Calculated properties

Formula	Space group	Case	Functional	Result	experiment
monoclinic MnHPO₃·H₂O	Cc	-	r2SCAN+U+rVV10	G 12 GPa; Young modulus 31 GPa	-
V2Mo2O11	P21/m	(001) surface	r2SCAN+rVV10	depth of the conduction band minimum below the vacuum level in semilocal DFT 7.22 eV; semi-local DFT ionization potential (IP) 8.77 eV	-
tetragonal Ag₈Ru₈O₂₇	P4̄m2	-	r2SCAN meta-GGA	ρ 6.77 g cm⁻³; signed distance to the hull of all other phases (positive above) 26 meV/atom; cohesive energy 4.21 eV per atom; density of states at the Fermi energy 0.39 per eV per atom	-
MgZr7Al6	P-6m2	-	r2SCAN meta-GGA	ρ 4.99 g cm⁻³; signed distance to the hull of all other phases (positive above) 53 meV/atom; cohesive energy 4.94 eV per atom; density of states at the Fermi energy 0.43 per eV per atom	-
monoclinic nickel diphosphide	C2/c	-	r2SCAN, with faces that a learned potential relaxed and DFT didn't	5 nm particle formation energy from slabs optimized with a machine learning potential rather than DFT -0.222 eV per atom	-
trigonal germanium(II) sulfide	P31c	-	HSE06 hybrid DFT	calculated direct band gap 0.87 eV	GeS (Pnma): smallest direct gap 1.7 eV (single crystal, 20 K, photoreflectance)
trigonal Na₃ScGe₂Se₆	P312	-	r2SCAN+rVV10	calculated VBM–CBM gap 2.10 eV	-
(303̄1)-oriented hexagonal Y₂AgSi₃ surface	P6/mmm	-	r2SCAN meta-GGA	electron work function 3.62 eV	-
tetragonal SmRu₂Si₂	I4/mmm	-	r2SCAN meta-GGA	formation energy per atom -0.97 eV per atom	-
orthorhombic MgV₂Mo₆S₁₆	Pnnm	-	r2SCAN meta-GGA	ρ 4.33 g cm⁻³; signed distance to the hull of all other phases (positive above) 37 meV/atom; cohesive energy 4.73 eV per atom	-
orthorhombic Pb₂PdSn₃O₁₂	Cmmm	-	HSE06 hybrid DFT	calculated band gap with SOC 2.03 eV	-
tetragonal Cu₂GaAlS₄	I4̄	-	HSE06 hybrid DFT	calculated VBM–CBM gap 2.61 eV	-